{"compound": "MgIrAgAl", "space_group": "F-43m", "system": "on the lattice of MgIrRhAl", "method": "DFT-r2SCAN", "nearest-neighbor distance averaged over all atoms [angstrom]": 2.620, "⟨dNN⟩ (Ag site, 8-fold coordination) [angstrom]": 2.620}
{"compound": "Sr3BN3", "space_group": "#123", "method": "DFT-PBEsol", "elastic stiffness coefficient c33 [GPa]": 136.2, "elastic stiffness coefficient c44 [GPa]": 3.32, "ν_VRH": 0.377}
{"compound": "Ga4Al2N4SbP", "space_group": "Cm", "method": "r2SCAN+SOC", "average volume per atom [Å3/atom]": 15}
{"compound": "K2MgCdAs2", "space_group": "#115", "method": "DFT-PBEsol", "remark": "without LO-TO splitting", "ω_max(Γ) [1/cm]": 259}
{"compound": "Cr3N2", "space_group": "#166", "method": "DFT-HSE06", "net magnetic moment μ [μB per atom]": 1.7}
{"compound": "AsTeCl", "space_group": "#186", "method": "rev-vdW-DF2", "lowest Γ-point phonon frequency excluding acoustic modes (imaginary reported as negative) [1/cm]": 24.74, "c-axis κ_lat at room temperature [W m-1 K-1]": 0.976}
{"compound": "Bi2O2Se", "space_group": "#139", "system": "-3% isotropic strain within the (110) plane", "method": "DFT-PBEsol", "calculated electronic band gap [eV]": 0.3}
{"compound": "Au2AlAsS4", "space_group": "P1", "method": "DFT-r2SCAN", "remark": "doubtful: it relaxed to a cell whose proportions differ from the given one's by over 8%", "heat of formation [eV/atom]": -0.4}
{"compound": "CdCN2", "space_group": "#166", "method": "DFT-HSE06", "calculated electronic band gap [eV]": 3.6}
{"compound": "Ca2PtO4", "space_group": "#65", "method": "DFT-PBEsol", "bulk modulus K [GPa]": 104}
{"compound": "HgCdSe2", "space_group": "#26", "method": "Stillinger-Weber (force field)", "average volume per atom [Å3/atom]": 28}
{"compound": "YZnNiGe2", "space_group": "#119", "method": "HSE03", "density of states within about 0.2 eV of the Fermi energy [states/eV per atom]": 0.186}
{"compound": "Y2C3N6", "space_group": "#12", "system": "+1.2% isotropic strain within the (001) plane", "method": "N12", "average high-frequency dielectric constant": 4.343, "direction-averaged n(0)": 2.084}
{"compound": "Ca4As2ClBr", "space_group": "#10", "method": "SevenNet-l3i5 (machine-learned potential)", "lowest Γ-point phonon frequency excluding acoustic modes (imaginary reported as negative) [1/cm]": 52.95}
{"compound": "TiGeO4", "space_group": "#119", "system": "+2% isotropic strain within the (001) plane", "method": "DFT-r2SCAN", "remark": "doubtful: two programs disagree under PBEsol", "κl,avg (300 K) [W m-1 K-1]": 18.55, "in-plane (⊥ c) lattice thermal conductivity at room temperature [W m-1 K-1]": 19.38, "c-axis κ_lat at room temperature [W m-1 K-1]": 16.88, "orientation-averaged phonon thermal conductivity at room temperature for isotopically pure material [W m-1 K-1]": 18.82}
{"compound": "SrPbCu4O4", "space_group": "#119", "method": "DFT-r2SCAN", "harmonic mean of the directional hole effective masses [m_0]": 0.891, "frequency of the highest optical mode at Γ in the computed cell [1/cm]": 606.4}
{"compound": "infinite-layer CaFeO2", "space_group": "#123", "system": "using the CaCuO2 cell parameters", "method": "DFT-HSE06", "lowest Γ-point phonon frequency excluding acoustic modes (imaginary reported as negative) [1/cm]": -268.8}
{"compound": "Sc4SnO8", "space_group": "C2/m", "method": "r2SCAN+D3(BJ)", "electron effective mass [m_0]": 0.76}
{"compound": "Zr3Au", "space_group": "P4/mmm", "method": "DFT-PBEsol", "density of states within about 0.2 eV of the Fermi energy [states/eV per atom]": 0.743, "average vF [10⁵ m/s]": 3.082, "isotropic shear modulus μ (Hill approximation) [GPa]": 46.77, "modulus of elasticity (Hill average) [GPa]": 124.2, "elastic stiffness coefficient c11 [GPa]": 188.7, "elastic stiffness coefficient c12 [GPa]": 65.15}
{"compound": "TaS2", "space_group": "#166", "experiment": "TaS2 (Fmm2): volume 35.06 Å³/atom (diffraction)", "method": "vdW-DF-cx", "average volume per atom [Å3/atom]": 19}
{"compound": "CaSe3", "space_group": "#63", "method": "DFT-HSE06", "heat of formation [eV/atom]": -0.9}
{"compound": "InGaPAs", "space_group": "#156", "method": "optB88-vdW", "average volume per atom [Å3/atom]": 25}
{"compound": "Ca2V2O7", "space_group": "C2/m", "method": "DFT-r2SCAN", "remark": "without LO-TO splitting", "ω_max(Γ) [1/cm]": 935}
{"compound": "SrCaNBr", "space_group": "P-3m1", "method": "PET-OMat-S (machine-learned potential)", "heat of formation [eV/atom]": -1.4}
{"compound": "Ge2CdS2Te", "space_group": "#156", "method": "DFT-r2SCAN", "average volume per atom [Å3/atom]": 23}
{"compound": "GaAl2PAs2", "space_group": "#156", "method": "PET-OMAD-S (machine-learned potential)", "heat of formation [eV/atom]": -0.4}
{"compound": "SrRhZn", "space_group": "P-6m2", "method": "AM05", "average volume per atom [Å3/atom]": 23}
{"compound": "Hf5Ag", "space_group": "#123", "method": "DFT-HSE06", "bulk modulus K [GPa]": 107}
{"compound": "LiHfRhSi", "space_group": "#216", "method": "DFT-PBEsol", "remark": "doubtful", "electron effective mass [m_0]": 1.28}
{"compound": "V2Co3Ni", "space_group": "#65", "method": "DFT-HSE06", "average volume per atom [Å3/atom]": 11}
{"compound": "Sr2MnO4", "space_group": "I4/mmm", "system": "+1.2% biaxial strain in the (100) plane", "method": "SevenNet-l3i5 (machine-learned potential)", "remark": "not the ground state", "lowest Γ-point phonon frequency excluding acoustic modes (imaginary reported as negative) [1/cm]": 107.6}
{"compound": "InGa2AlSb4", "space_group": "I-42m", "method": "DFT-HSE06", "lowest Γ-point phonon frequency excluding acoustic modes (imaginary reported as negative) [1/cm]": 55.22}